First-principles data

trigonal Li3LuAs2 (P-3m1, trigonal) by vdW-DF2 -> electron effective mass m* 0.37 m0
CaCdAsH (P63mc), +1% uniaxial strain along [11-20] by MACE-MPA-0 (machine-learned potential) -> mean atomic volume 20.7 Å³ per atom
Mg$_2$Pt$_3$Zn$_3$ (Amm2) by r2SCAN -> mass density 11.24 g/cm³, mean distance to the closest neighbouring atom 2.654 Å, unit cell dimension a 2.821 Å, b lattice parameter 12.18 Å, lattice constant c 7.142 Å, mean distance between the platinum site and the 12 closest atoms 2.762 Å
NaSbTe$_2$ (P4mm) by TASK -> calculated band gap 0.29 eV; vs lab value: NaSbTe2 (alloy, Fm-3m): band gap 0.47 eV
NbAl (Cm) by PBEsol -> electron-phonon coupling strength λ 0.559, mean free path of electrons at 300 K 2.355 nm
ordered In$_{0.5}$Al$_{0.5}$BP$_2$ (Pmm2) by r2SCANh -> calculated E$_g$ (direct) 1.236 eV
Y$_5$Zn (P4/mmm) by HSE06 (remark: doubtful: it includes the strain energy of another functional's geometry) -> E$_{form}$ -0.10 eV per atom
Sn$_3$Ge$_3$Se$_4$Te$_2$ (Cm) by r2SCAN -> E$_{form}$ -0.23 eV per atom